| compound | symmetry | case | functional | result | measured |
|---|---|---|---|---|---|
| WCrCoCaSe6 | P-1, no. 2 | - | DFT (r2SCAN) | ρ 5.91 g cm⁻³; energy relative to competing phases 120 meV/atom; energy of cohesion 4.17 eV/atom | - |
| NiAs-type iron monoantimonide | P63/mmc, no. 194 | (11-22) face | DFT (r2SCAN) | surface energy per unit area 0.65 J/m² | - |
| CrMo2V | Pmna, no. 53 | - | DFT (r2SCAN) | mean atomic volume 14.5 A^3/atom | - |
| Bi3InMnSc | R3m, no. 160 | - | r2SCAN+rVV10 | mean atomic volume 29.6 A^3/atom | - |
| Bi6Po2Te4Se3 | C2/m | - | rev-vdW-DF2 | ρ 8.04 g cm⁻³; energy relative to competing phases -3 meV/atom; total DOS at the Fermi energy 0.00 per eV per atom | - |
| Mg2Ge2O4(O2) | C2 | - | DFT (r2SCAN) | mean atomic volume 13.1 A^3/atom | Mg2Ge2O4(O2) (C2/c): volume = 10.88 Å³/atom (293 K, diffraction) |
| Ir2Co2LaB4 | P-4, no. 81 | - | DFT (r2SCAN) | modulus of rigidity 99 GPa; E-modulus 257 GPa | - |
| CuNi2VTi4 | P4/mmm, no. 123 | (100) face | DFT (r2SCAN) | surface energy per unit area 2.04 J/m² | - |
| ZnBaO | P3m1, no. 156 | - | DFT (r2SCAN) | net magnetization 0.00 μB/atom | - |
| Cu2ZnMn(AsO4)2 | C2/m | start: HSE06 | spin-polarised G0W0 from HSE06 (with r2SCAN+U's spin-orbit coupling added) | Eg (HSE06+G0W0+SOC) 1.99 eV; CBM spin splitting (G0W0+SOC, HSE06 starting point) 0.00 eV; onset of unoccupied d states measured from EC (G0W0+SOC, HSE06 starting point) 3.45 eV | - |
| CuSiO3 (copper metasilicate) | Pmma, no. 51 | start: r²SCAN | G0W0 from r2SCAN | r2SCAN+G0W0 band gap 4.80 eV; G0W0/r2SCAN lowest spin-allowed direct bandgap 5.12 eV; splitting between majority- and minority-spin conduction band minima in r²SCAN-based G0W0 0.00 eV; valence band edge spin splitting (G0W0 on r2SCAN) 0.00 eV | CuSiO3 (dehydrated dioptase, R-3): band gap = 3.52 eV (powder, 300 K, UV-VIS reflectance) |
| AlGa5Au3 | P3m1, no. 156 | - | DFT (r2SCAN) | E_f -0.26 eV/atom | - |